DFT results

r2SCAN+rVV10 predicts that neutral V_Zr in D019 Ni3Zr in P63/mmc (periodic cell with 24 atoms) has a density of states N(E) averaged over approximately EF ± 0.4 eV of 1.093 states/eV per atom.

MACE-MPA-0 (machine-learned potential) predicts that tetragonal MoTiN in I41md (remark: without LO-TO splitting) has an ω_max(Γ) of 527 cm^-1.

PBEsol gives cubic CoH in Fm-3m a lattice constant a of 3.660 angstrom, a volumetric mass density of 8.119 g/cm^3, a mean nearest-neighbour distance of 1.830 angstrom and an average distance from Co to its 6 nearest neighbors of 1.830 angstrom. In the lab, CoH (Fm-3m) shows a = 3.712 Å (powder, 95 K, neutron diffraction).

r2SCAN+rVV10 gives B19′ TiNi(010) surface (film 9.9 angstroms in thickness) a work function Φ of 4.45 eV.

PBEsol predicts that Th2Ag in I4/mcm (remark: without LO-TO splitting) has an ω_max(Γ) of 159 cm^-1.

PBE0 gives N_O (next to 3 In and 1 Zn) in tetragonal In4ZnCdO8 in I-4m2 (1 of 16 replaced) a calculated maximum gap around the Fermi energy of 1.192 eV, a calculated HOMO-LUMO gap of 0.000 eV, a net spin magnetic moment per cell of 1 Bohr magnetons and a maximum atom-resolved spin moment of 0.527 Bohr magnetons.

PBEsol gives rhombohedral AlGa4Sb5(11-20) surface in R3m (film 8.7 angstroms in thickness) a calculated energy gap of 0.56 eV. In experiments on Al0.2Ga0.8Sb (alloy, F-43m), the band gap is 0.94 eV (300 K, cast ingot, p-type 8.6e17 to 2.8e18 cm-3, optical).

r2SCAN+D3(BJ) gives rhombohedral Sb2SeTe2 in R3m an atomic volume of 30.6 A^3/atom. In the lab, Sb2SeTe2 (R-3m) shows a volume of 30.32 Å³/atom (302 K, diffraction).

PBE predicts that orthorhombic MoNb(100) surface in Cmmm (film 8.1 angstroms in thickness) has a mean nearest-neighbour distance of 2.682 angstrom, a distance between the top and bottom atomic planes of the slab of 6.338 angstrom and a separation of the closest pair of atoms of 2.619 angstrom.

PBE+D3(BJ) gives neutral S_Pt (site 1 of 3) in trigonal Pt3SSe5 in P3m1 (periodic cell with 36 atoms) an average nearest-neighbor outward relaxation at the defect site of 0.097 angstrom and a maximum displacement of a host atom from its unrelaxed position of 0.144 angstrom.

PBEsol predicts that Pd_Pt in orthorhombic CuPt2Co in Pmmm (6.25% Pd substitution) has a lattice constant a of 2.705 angstrom, a cell length b of 3.582 angstrom, a cell parameter along the c axis of 5.411 angstrom, an average distance from the dopant site to its 12 nearest neighbors of 2.649 angstrom and a change in cell volume per atom of -0.121 %.

rSCAN gives a sheet of 1T-HfSe2 in P-3m1 (1 ML) (remark: doubtful: it includes the strain energy of another functional's geometry) a formation energy per atom of -1.54 eV/atom.